DFT results

MS-B86bl run on trigonal Li₂SnF₆ (P312) finished: calculated smallest direct gap = 5.812 eV
HSE06+D3 run on triclinic C₄H₉NO₂S (P1̄) finished: volume = 9 Å³/atom [expt.: volume = 8.77 Å³/atom (120 K, diffraction)]
HSE06 hybrid DFT run on rhombohedral Hf₅C₃P₂ (R3̄m) finished: density of states within about 0.2 eV of the Fermi level = 0.237 states/eV per atom
r2SCAN meta-GGA run on orthorhombic Sn₄S₃Te (Cmmm) finished: density = 5.482 g/cm³, mean distance to the nearest neighbour = 2.930 Å, lattice constant a = 8.408 Å, lattice constant b = 11.92 Å, lattice constant c = 4.222 Å, mean distance from the Sn site to its 6 nearest neighbours = 2.981 Å
MACE-MPA-0 (machine-learned potential) run on rhombohedral Co₄PtRh₃ (R3m) finished: volume = 13 Å³/atom
GGA-PBEsol run on tetragonal Hf₂CrZn (P4/mmm) (remark: without LO-TO splitting) finished: highest zone-center phonon = 218 cm-1
HSE06+D3(BJ) run on 1T-ZrTe₂ (P3̄m1), +1.6% uniaxial strain along [1-100] finished: calculated band gap = 0.0 eV
HSE06 hybrid DFT run on orthorhombic ScNaSnS₄ (Imma) finished: calculated smallest direct gap = 1.483 eV
TASK run on Cu2Sb-type MnAlGe (P4/nmm), +1% uniaxial strain along [100] finished: calculated band gap = 0.0 eV [expt.: unstrained MnAlGe (P4/nmm): band gap = 0 eV (metallic, no gap)]
r2SCAN meta-GGA run on double perovskite Ba2FeMoO6 (Fm-3m), -2.4% biaxial strain in the (110) plane finished: magnetic moment = 0.4 μB/atom [expt.: unstrained Ba2FeMoO6 (Fm-3m): saturation moment per atom = 0.372 μB (polycrystal, 10 K, SQUID magnetometry)]
TPSS run on hexagonal In₄SnC₂S (P6̄m2) finished: calculated band gap = 0.0 eV
r²SCAN+rVV10 run on orthorhombic SrPbHf₂O₆ (Imm2) finished: electron effective mass = 0.47 m_e
HSE06 hybrid DFT run on orthorhombic In₅GaSb₆ (C222) finished: calculated band gap = 0.3 eV
HSE06 hybrid DFT run on trigonal Pb₃SnCd₂S₆ (P3̄m1) finished: calculated smallest direct gap = 0.960 eV
sX-LDA run on B20 CoGe, -3.6% biaxial strain in the (001) plane, other dimensions held finished: calculated band gap = 0.0 eV [expt.: unstrained CoGe (P213): band gap = 0 eV (metallic, no gap)]
GGA-PBEsol run on hexagonal YPdGa (P6̄2m) finished: volume = 19 Å³/atom
r2SCAN meta-GGA run on Ti6Fe2Co3Ir (I4mm), -1.5% biaxial strain in the (110) plane (remark: doubtful) finished: magnetic moment = 0.3 μB/atom
PET-OMat-S (machine-learned potential) run on cubic MoCu₁₂ (Im3̄) finished: formation energy = 0.2 eV/atom
r2SCAN meta-GGA run on monoclinic Cs₆RbKAg₄P₄ (Cm) (remark: doubtful) finished: electron effective mass = 0.36 m_e
r2SCAN meta-GGA run on monoclinic KFeSe₂ (C2/c), +0.75% biaxial strain in the (001) plane finished: lattice constant a = 7.403 Å, lattice constant b = 11.86 Å, lattice constant c = 5.649 Å, density = 3.701 g/cm³, mean distance to the nearest neighbour = 2.621 Å, shortest distance from K to its first shell of neighbours = 3.416 Å
HSE06 hybrid DFT run on monoclinic Ga₆NP₃As₂ (Pm) (remark: doubtful: it includes the strain energy of another functional's geometry) finished: formation energy = -0.4 eV/atom
GGA-PBEsol run on monoclinic ZnSiPSb (Cc) finished: density = 4.540 g/cm³, mean distance to the nearest neighbour = 2.366 Å, lattice constant a = 8.064 Å, lattice constant b = 8.066 Å, lattice constant c = 6.772 Å, β of the conventional cell = 125.2 °
GGA-PBEsol run on monoclinic VCoFe₆Pt₂Ni₆ (Cm) (remark: doubtful) finished: formation energy = -0.1 eV/atom
GGA-PBEsol run on tetragonal Ba₅Pt₂Sn (I4/mcm) finished: calculated band gap = 0.0 eV
GW (G0W0 from HSE06) run on K3Ag3SbAs (R3m), at 1.5 GPa finished: calculated band gap = 1.9 eV
optB86b-vdW run on orthorhombic CrCo₂ (Cmcm) (remark: doubtful: it includes the strain energy of another functional's geometry) finished: formation energy = 0.0 eV/atom
HSE06 hybrid DFT run on monoclinic Rh₆Al₅Ga₃ (Pm) finished: density of states within about 0.4 eV of the Fermi level = 0.358 states/eV per atom
r2SCAN meta-GGA run on tetragonal NaNbO₃ (P4mm), +5.4% shear strain between [001] and [110] finished: electron effective mass = 0.52 m_e
r2SCAN meta-GGA run on tetragonal Ca₄Cu₈GaGeAs₆ (I4̄2m) (remark: doubtful) finished: density of states within about 0.4 eV of the Fermi level = 0.295 states/eV per atom
HSE06 hybrid DFT run on orthorhombic CoPt (Pnma) finished: calculated band gap = 0.0 eV [expt.: CoPt (P4/mmm): band gap = 0 eV (metallic, no gap)]
r2SCAN meta-GGA run on GeO2 (C2/m) finished: density = 5.908 g/cm³, mean distance to the nearest neighbour = 1.889 Å, lattice constant a = 13.63 Å, lattice constant b = 2.877 Å, lattice constant c = 4.504 Å, β of the conventional cell = 92.98 ° [expt.: GeO2 (rutile, P42/mnm): density = 6.286 g/cm³ (293 K, X-ray)]
PET-OMAD-S+D3(BJ) (machine-learned potential) run on monoclinic Cu₄HfZrSe₆ (Pm), -0.8% uniaxial strain along [010] finished: volume = 19 Å³/atom